## spinel Fe2MnO4 (Fd-3m, No. 227)
PBE results
remark: not the ground state
maximum local spin moment: 3.735 μB
measured: ordered moment 4.6 μB (spinel, for Mn, 4.2 K, tetrahedral A-site average, about 81% Mn, rest Fe, neutron diffraction)

## BiI3-type FeCl3, sheet, 2 layers
rVV10 results
remark: not the ground state
maximum local spin moment: 3.815 μB

## monoclinic TiV3O8 (Cm, No. 8)
HSE03 results
maximum local spin moment: 0.778 μB

## rhombohedral CrCl3
LDA results
maximum local spin moment: 2.634 μB
measured: ordered moment 2.86 μB (for Cr, at 5.5 K, by neutron diffraction, on a single crystal)

## cubic perovskite BaRuO3 (Pm-3m)
HSE06 results
maximum local spin moment: 1.275 μB

## H2CrO2 (Cmc21), sheet, 1 layer
HSEsol results
remark: not the ground state
maximum local spin moment: 3.008 μB

## cubic EuO (Fm-3m, No. 225)
PBE+D4+U results
maximum local spin moment: 6.721 μB
measured: ordered moment 6.9 μB (rock salt, for Eu)

## rhombohedral CrAsBr (R3m, No. 160)
PBEsol results
maximum local spin moment: 2.322 μB
Hill-averaged shear modulus GH: 20.62 GPa
Hill-averaged Young's modulus: 52.53 GPa
elastic stiffness coefficient c11: 63.19 GPa

## trigonal NaCrS2 (P-3m1, No. 164)
LDA results
maximum local spin moment: 2.828 μB
measured: NaCrS2 (R-3m): ordered moment 2.48 μB (for Cr, powder neutron diffraction)

## tetragonal K2NiO2 (I4/mmm, No. 139), under -1% of biaxial strain in the (001) plane
PBEsol results
maximum local spin moment: 1.200 μB

## MgFeF4, (100) film, about 10 Å thick ({110} on the underlying tetragonal axes)
revPBE results
maximum local spin moment: 3.727 μB

## rhombohedral Sb2Se3, neutral Se vacancy (V_Se) (6-fold site), 35-atom cell
vdW-DF-cx results
maximum local spin moment: 0.000 μB

## rhombohedral Sb2MnFeO6 (R3, No. 146)
r²SCAN results
remark: not the ground state
maximum local spin moment: 3.809 μB

## orthorhombic WMo3S8 (Pmm2, No. 25), Bi on the Mo site (Bi_Mo) (site 2 of 3), 1 in 6
r²SCAN+rVV10 results
maximum local spin moment: 0.257 μB

## cubic KMnF3
LDA results
remark: not the ground state
maximum local spin moment: 4.892 μB
measured: ordered moment 5.1 μB (perovskite, for Mn, neutron diffraction)

## Ge3Si3N8 (Pm), neutral Si vacancy (site 2 of 3), 28-atom cell
PBE results
maximum local spin moment: 0.981 μB

## scheelite HfGeO4, Nb on the Hf site (Nb_Hf), 1 in 4
PBE results
remark: doubtful
maximum local spin moment: 0.754 μB

## B3AlP4 (P-4m2), neutral P vacancy (next to 2 B), 32-atom cell
PBEsol results
maximum local spin moment: 0.067 μB

## trigonal InAl2As2P (P3m1, No. 156), neutral In antisite on the P site (In_P), 54-atom cell
r²SCANh results
maximum local spin moment: 0.327 μB

## Mn3Sn (P63/mmc)
PBE results
maximum local spin moment: 1.831 μB
measured: ordered moment 3 μB (for Mn, by neutron diffraction)

## monoclinic VF4 (P2_1/c, No. 14)
LDA results
maximum local spin moment: 1.066 μB

## rhombohedral Li2CdMn3O8 (R-3m, No. 166), neutral Mn vacancy (V_Mn), 28-atom cell
PBE results
maximum local spin moment: 2.471 μB

## hexagonal Ti3MnO8 (P6_3mc, No. 186)
PW91 results
maximum local spin moment: 2.733 μB

## stranskiite (CuZn2As2O8)
r²SCAN+D3(BJ) results
maximum local spin moment: 0.688 μB

## cubic EuS (Fm-3m, No. 225)
PBE results
maximum local spin moment: 7.053 μB

## rhombohedral CrF3 (R-3c, No. 167)
r²SCAN results
maximum local spin moment: 2.432 μB
measured: ordered moment 3 μB (rhombohedral VF3 type, for Cr, neutron diffraction)

## cubic Mg3ZnO4 (Pm-3m, No. 221), neutral Zn vacancy (V_Zn), 32-atom cell
RPBE results
maximum local spin moment: 0.145 μB

## tetragonal TbVO4 (I4_1/amd, No. 141)
PBEsol results
maximum local spin moment: 5.849 μB

## zinc-blende InAs (F-43m, No. 216), neutral As vacancy (V_As), 32-atom cell
r²SCAN+D4 results
maximum local spin moment: 0.048 μB

## trigonal Hf3SSe5 (P3m1, No. 156), neutral Hf vacancy (V_Hf) (site 3 of 3), 63-atom cell
LDA results
maximum local spin moment: 0.000 μB

## 1T-Li2MnO2 (0001) surface, 5.2 Å film
PBEsol results
maximum local spin moment: 4.120 μB

## monoclinic InAl5N6 (Cm, No. 8), neutral Al vacancy (V_Al) (site 3 of 5), 24-atom cell
r²SCAN results
maximum local spin moment: 0.517 μB